Computed values

As measured, unstrained CaWO4 (I41/a) has a volume of 13.04 Å³/atom (298 K, diffraction). r2SCAN meta-GGA gives CaWO4 in I41/a (+3% biaxial strain in the (100) plane) a volume per atom of 14 Å^3/atom. N12-SX gives Ag2S4SnSr in I222, no. 23 a computed Eg^dir of 1.881 eV. DFT (PBEsol) predicts that BaK2O7Ta2 in I4/mmm, no. 139 has an elastic Debye temperature θD of 410.4 K. r2SCAN meta-GGA predicts that C2PdU2 in I4/mmm, no. 139 has a computed bandgap energy of 0.0 eV. When MgGeP2 (sphalerite, F-43m) at ambient pressure is measured, the band gap is 2.0 eV. MS2 gives MgGeP2 in I-42d (at 1.5 GPa) a computed Eg^dir of 1.744 eV. SCAN+rVV10 predicts that CdO6SrTaY in F-43m, no. 216 has a formation energy per atom of -2.7 eV atom⁻¹. r2SCAN+rVV10 gives CoNi3Cu2 in P-3m1 a formation energy per atom of 0.0 eV atom⁻¹. SevenNet-l3i5 (machine-learned potential) predicts that AlNi7 in I4/mmm, no. 139 has an elastic tensor component C44 of 111.0 GPa, a Hill-averaged Poisson ratio of 0.332, an isotropic aggregate VP of 5.944 km s⁻¹, a transverse sound velocity vt of the polycrystalline aggregate of 2.979 km s⁻¹ and an elastic Debye temperature θD of 447.6 K. r2SCAN meta-GGA gives SrCaY4O8 in Amm2 (+1.2% biaxial strain in the (001) plane) a longest Ca bond length in the first coordination shell of 2.314 angstrom and a lattice strain Δd/d0 of the (001) planes of -0.841 %. PET-OMAD-S (machine-learned potential) gives Hf11Ru in Immm, no. 71 a bulk modulus B0 of 102 GPa. r2SCAN meta-GGA predicts that C2CrHf4N3 in I4mm, no. 107 (remark: not the ground state) has a formation energy per atom of -1.4 eV atom⁻¹. DFT (PBEsol) predicts that ordered Zr2Al0.5In0.5 in Cm, no. 8 has a volume per atom of 21 Å^3/atom.